DFT results

Task: estimate the r²SCAN+U result for Ti2NbO5 (space group Pca21).
Answer: computed band gap 0.79 eV

Task: estimate the r²SCAN+U result for Fe11O30V8 (space group P-1).
Answer: largest atomic moment 4.01 μB, magnetisation 0.97 T and lead of parallel spins over the best other order -27.2 meV per magnetic atom

Q: What does r2SCAN give for Mg2PtAu (space group Fm-3m)?
A: The computed band gap is 0.00 eV.

Task: estimate the r2SCAN result for CuGa3O6 (space group Pc).
Answer: volume 9.6 Å³/atom

Q: What does r²SCAN with spin-orbit coupling, self-consistent give for Ba8Mn3O24Os4W (space group R-3m)?
A: The self-consistent anisotropy constant K in r2SCAN is -14.60 MJ/m³ and the self-consistent anisotropy energy per magnetic atom in r2SCAN is -7.253 meV.

Task: estimate the r2SCAN result for CrMoTi2 (space group C2/m).
Answer: density 6.50 g/cm³, energy above competing phases 53 meV/atom, cohesive energy 4.63 eV/atom and states at Fermi level 0.92 per eV per atom

In the lab, AlO3Sc (Pnma) shows a volume of 9.30 Å³/atom (283 K, diffraction).
Q: What does r2SCAN give for orthorhombic perovskite AlO3Sc?
A: The volume is 9.6 Å³/atom.

Task: estimate the r2SCAN result for Fe2Ir2YZr (space group Imm2).
Answer: volume 16.6 Å³/atom

Task: estimate the r2SCAN result for La2Pd17 (space group R-3m).
Answer: energy of formation -0.36 eV/atom

Q: What does r²SCAN+rVV10 give for BiLaO5Ru (space group P4/nmm)?
A: The density is 6.35 g/cm³, the energy above competing phases is 266 meV/atom and the cohesive energy is 5.29 eV/atom.

Q: What does r²SCAN+rVV10 give for AsIn2N (space group P41212)?
A: The density is 6.10 g/cm³, the energy above competing phases is 159 meV/atom, the cohesive energy is 3.38 eV/atom and the states at Fermi level is 0.00 per eV per atom.

Task: estimate the r2SCAN result for Cr3SiTe4 (space group P6/mmm) (without spin polarization).
Answer: volume 26.6 Å³/atom

Q: What does r2SCAN give for NbVC2 (space group R-3m)?
A: The shear modulus is 214 GPa and the Young's modulus is 515 GPa.

Task: estimate the r2SCAN result for Ba2Fe3O7 (space group P-421m).
Answer: largest atomic moment 3.54 μB, magnetisation 0.24 T and lead of parallel spins over the best other order -213 meV per magnetic atom

Task: estimate the r2SCAN result for AgCa2Ni (space group Pmma).
Answer: volume 24.4 Å³/atom

Q: What does DD-r²SCANH with spin-orbit coupling give for chalcopyrite As2CdSi (space group I-42d)?
A: The excess of the least direct gap over the band gap by DD-r2SCANH is 0.00 eV.

Task: estimate the r2SCAN result for N3NiTi4 (space group P63/mmc).
Answer: density 5.69 g/cm³, cohesive energy 6.23 eV/atom and states at Fermi level 0.633 per eV per atom

Task: estimate the r2SCAN result for Sc3CoC4 (space group Immm) (remark: the magnetic order is undecided).
Answer: net moment 0.00 μB/atom

Q: What does r2SCAN give for BiRuTcO6 (space group P-31c)?
A: The bulk modulus is 146 GPa.

Q: What does r2SCAN give for the (100) facet of Cd5CuPd6 (space group Immm)?
A: The work function is 4.28 eV.

Task: estimate the r2SCAN result for the (110) facet of CuRhTa (space group I4mm).
Answer: work function 4.94 eV

Task: estimate the r²SCAN+rVV10 result for CoCuIn2Se5 (space group P-1).
Answer: density 5.90 g/cm³, energy above competing phases 51 meV/atom, cohesive energy 3.58 eV/atom and states at Fermi level 0.06 per eV per atom

In the lab, Al2MgO4 (Fd-3m) shows a cohesive energy of 6.101 eV per atom. In the lab, Al2MgO4 (spinel, Fd-3m) shows a density of 3.55 g/cm³ (given as specific gravity).
Task: estimate the r2SCAN result for Al2MgO4 (space group I-42m).
Answer: density 2.83 g/cm³, energy above competing phases 193 meV/atom and cohesive energy 5.96 eV/atom

Q: What does r²SCAN+rVV10 give for Al2Te4W (space group P422)?
A: The largest atomic moment is 0.67 μB, the magnetisation is 0.00 T and the lead of parallel spins over the best other order is -43.1 meV per magnetic atom.

Q: What does r2SCAN give for the (106) facet of Al6Fe3MoSi2 (space group P4/mmm)?
A: The surface energy is 1.92 J/m2.

Task: estimate the r²SCAN+U result for LiFe21O32 (space group C2).
Answer: energy of formation -1.70 eV/atom

Task: estimate the r2SCAN result for NiSi4Zr4 (space group C2/m).
Answer: net moment 0.00 μB/atom

Q: What does r2SCAN give for the (001) surface of Ni3MnFe2O8 (space group Imma)?
A: The surface energy is 1.57 J/m2.

Task: estimate the r²SCAN+rVV10 result for ordered BeTe0.5Se0.5 (space group P-4m2).
Answer: energy of formation -0.67 eV/atom

Task: estimate the r2SCAN result for the (113) facet of Mn6PdTa (space group Amm2).
Answer: surface energy 1.89 J/m2

Q: What does r2SCAN give for IrMgZn2 (space group Fm-3m) (remark: with spin-orbit coupling)?
A: The energy above competing phases is 65 meV/atom.

As measured, As2Se3 (amorphous, glass) has a density of 4.69 g/cm³. As measured, As2Se3 (phase not stated) has a cohesive energy of 2.93 eV per atom (heats of formation).
Q: What does r2SCAN give for As2Se3 (space group C2/m)?
A: The density is 5.02 g/cm³, the energy above competing phases is 30 meV/atom and the cohesive energy is 2.77 eV/atom.